{"formula": "Ba2AlTaO6", "sg": "No. 123", "xc": "TPSS", "V/N [Å3/atom]": 13.0}
{"formula": "Hg7S5Se2", "sg": "No. 160", "case": "using the Cd7S5Se2 cell parameters", "xc": "PBE", "calculated bandgap energy [eV]": 0.00}
{"formula": "Mg2ZnO3", "sg": "No. 187", "case": "under uniaxial strain of -1.2% in the [1-100] direction", "xc": "PBE", "remark": "without LO-TO splitting", "maximum zone-center phonon frequency (no LO-TO splitting) [cm⁻¹]": 567}
{"formula": "CsCl-type CoSi", "sg": "No. 221", "xc": "r²SCAN", "net magnetization [μ_B/atom]": 0.47}
{"formula": "Co3IrSi4", "sg": "No. 146", "xc": "PBEsol", "ΔHf [eV/atom]": -0.67}
{"formula": "In2AlP3", "sg": "No. 156", "case": "under biaxial strain of -1% in the (11-20) plane", "xc": "GW (G₀W₀@PBE)", "calculated bandgap energy [eV]": 1.75}
{"formula": "AgIn4", "sg": "No. 139", "xc": "PET-OMat-S (machine-learned potential)", "remark": "doubtful: it relaxed to a cell whose proportions differ from the given one's by over 8%", "V/N [Å3/atom]": 25.1}
{"formula": "IrCu2Al", "sg": "No. 160", "xc": "PET-OMat-S (machine-learned potential)", "elastic stiffness constant C44 [GPa]": 33.33, "Poisson's ratio (Voigt–Reuss–Hill average)": 0.407, "vL (polycrystal) [km/s]": 4.510, "speed of sound (shear waves, polycrystal) [km/s]": 1.789, "Debye temperature from elastic constants [K]": 256.2}
{"formula": "WSTe", "sg": "No. 160", "xc": "PBE+D3(BJ)", "cell parameter a [Å]": 3.320, "c lattice constant [Å]": 19.10, "density [g/cc]": 9.389, "average nearest-neighbor distance [Å]": 2.520}
{"formula": "ordered Mo0.5W0.5Te2", "sg": "No. 187", "xc": "GW (G₀W₀@PBE)", "calculated bandgap energy [eV]": 1.05}
{"formula": "CdNi2Si", "sg": "No. 194", "xc": "SevenNet-l3i5 (machine-learned potential)", "V/N [Å3/atom]": 14.0}
{"formula": "Ca2NbPbO6", "sg": "No. 123", "xc": "vdW-DF-C09", "ΔHf [eV/atom]": -2.43}
{"formula": "TaNb2VO10", "sg": "P-4", "case": "-2.4% biaxial strain in the (001) plane", "xc": "PBE", "directionally averaged hole effective mass (harmonic mean) [m₀]": 1.834}
{"formula": "CSi2O6", "sg": "No. 21", "xc": "PW91", "effective mass of electrons [m₀]": 0.92}
{"formula": "LiRuIn2", "sg": "No. 225", "xc": "r²SCAN", "calculated bandgap energy [eV]": 0.00}
{"formula": "β-MoGe2", "case": "under biaxial strain of +1% in the (001) plane", "xc": "PBEsol", "electronic density of states near the Fermi level (within about 0.2 eV) [states/eV per atom]": 0.241, "average vF [10⁵ m/s]": 3.924, "elastic strain energy [meV per atom]": 3.434, "average in-plane normal stress (+ tensile, − compressive) [GPa]": 3.693}
{"formula": "CaMgCoF6", "sg": "P-31c", "xc": "r²SCAN", "largest atomic spin magnetic moment [μ_B]": 2.770}
{"formula": "ordered Ba0.5Sr0.5PtAs", "sg": "No. 164", "case": "under uniaxial strain of -3% in the [11-20] direction", "xc": "PBE", "V/N [Å3/atom]": 25.5}
{"formula": "delafossite ScAgO2", "sg": "No. 166", "xc": "PBEsol", "lowest zone-centre optic mode frequency (negative when imaginary) [cm⁻¹]": 95.87, "orientationally averaged electronic relative permittivity εr,∞": 6.084, "static refractive index n(0) averaged over directions": 2.466, "Δn (ne − no)": -0.129}
{"formula": "Mn2Cd2N", "sg": "No. 65", "xc": "SCAN", "net magnetization [μ_B/atom]": 0.00}
{"formula": "BaLi2S2", "sg": "No. 164", "xc": "PBE0", "calculated bandgap energy [eV]": 4.46}
{"formula": "HfTaNbN3", "sg": "No. 44", "xc": "PET-OMat-S (machine-learned potential)", "remark": "without LO-TO splitting", "maximum zone-center phonon frequency (no LO-TO splitting) [cm⁻¹]": 594}
{"formula": "lithium niobate-type MgTiO3", "xc": "rigid-ion Morse (force field)", "V/N [Å3/atom]": 10.3, "experiment": "MgTiO3 (R-3): volume = 10.26 Å³/atom (diffraction)"}
{"formula": "theta-TaN", "case": "under biaxial strain of -1% in the (0001) plane", "xc": "MACE-MPA-0 (machine-learned potential)", "lowest zone-centre optic mode frequency (negative when imaginary) [cm⁻¹]": 425.8}
{"formula": "Fe2IrNi2", "sg": "No. 166", "xc": "PBEsol", "remark": "not the ground state", "electronic density of states near the Fermi level (within about 0.2 eV) [states/eV per atom]": 1.141, "spin polarization ratio near the Fermi energy [%]": -16.01, "largest atomic spin magnetic moment [μ_B]": 2.319}
{"formula": "CdZnO2", "sg": "P3m1", "xc": "PBE", "ΔHf [eV/atom]": -1.18}
{"formula": "TiNbN2", "sg": "No. 12", "case": "+1.6% axial strain along [100] at fixed cross-section", "xc": "PET-OMAD-S (machine-learned potential)", "elastic strain energy [meV per atom]": 3.230, "σ_uniaxial (tensile > 0) [GPa]": 6.443}
{"formula": "WMo5N6", "sg": "No. 12", "case": "+3.38% shear deformation between [100] and [001]", "xc": "PET-OMAD-S (machine-learned potential)", "elastic strain energy [meV per atom]": 10.30, "shearing stress [GPa]": 9.873}
{"formula": "2H-CuInO2", "sg": "P63/mmc", "xc": "CHGNet 0.3.0 (machine-learned potential)", "V/N [Å3/atom]": 14.1, "experiment": "CuInO2 (R-3m): volume = 13.60 Å³/atom (diffraction)"}
{"formula": "cubic WO3", "xc": "PBEsol", "Hill-averaged shear modulus GH [GPa]": 130.6, "polycrystalline Young's modulus (Hill) [GPa]": 333.1, "elastic stiffness constant C11 [GPa]": 648.5, "elastic stiffness constant C12 [GPa]": 45.93, "elastic stiffness constant C44 [GPa]": 68.75}
{"formula": "L12 TiPt3", "sg": "No. 221", "case": "under biaxial strain of -1.2% in the (001) plane", "xc": "PBEsol", "electronic density of states near the Fermi level (within about 0.2 eV) [states/eV per atom]": 0.427, "average vF [10⁵ m/s]": 2.671, "elastic strain energy [meV per atom]": 5.471, "average in-plane normal stress (+ tensile, − compressive) [GPa]": -5.001}
{"formula": "WMoGeSi3", "sg": "Cm", "case": "+4.5% uniaxial strain along [100], other dimensions held", "xc": "PBEsol", "electronic density of states near the Fermi level (within about 0.2 eV) [states/eV per atom]": 0.182, "elastic strain energy [meV per atom]": 37.17, "σ_uniaxial (tensile > 0) [GPa]": 17.95}